First-principles data

Crystal & Symmetry & Theory & Remark & Highest Γ-point phonon frequency [cm-1] & measured \\
\hline
KBiF6 & Ia-3 & r²SCAN & has imaginary modes; without LO-TO splitting & 563 & - \\
YZr₅O₁₂ & P1, #1 & r²SCAN & without LO-TO splitting & 715 & - \\
rock-salt strontium oxide & - & r²SCAN & without LO-TO splitting & 214 & highest zone-centre phonon 224 cm⁻¹ \\
Sr₂CaAs₂ & Ibam, #72 & r2SCAN+rVV10 & without LO-TO splitting & 283 & - \\
ordered Cs₀.₅Rb₀.₅Te₀.₅Se₀.₅ & P3m1, #156 & r2SCAN+rVV10 & without LO-TO splitting & 214 & - \\
SrScSi4N7 & P63mc & r²SCAN & without LO-TO splitting & 1053 & - \\
copper germanium sulfide & Cmc2₁, #36 & r²SCAN & without LO-TO splitting & 404 & - \\
Tm₂OS₂ & P2₁/c, #14 & r²SCAN & without LO-TO splitting & 542 & - \\
RbF·H₂O & Pnma, #62 & r²SCAN & without LO-TO splitting & 3328 & - \\
BaSr2(AsO4)2 & R-3m & r²SCAN & has imaginary modes; without LO-TO splitting & 834 & - \\
ordered Ba₃.₅Ca₀.₅IrO₆ & R32, #155 & r²SCAN & without LO-TO splitting & 562 & - \\
SnW2O8 & P2/c & r²SCAN & without LO-TO splitting & 951 & - \\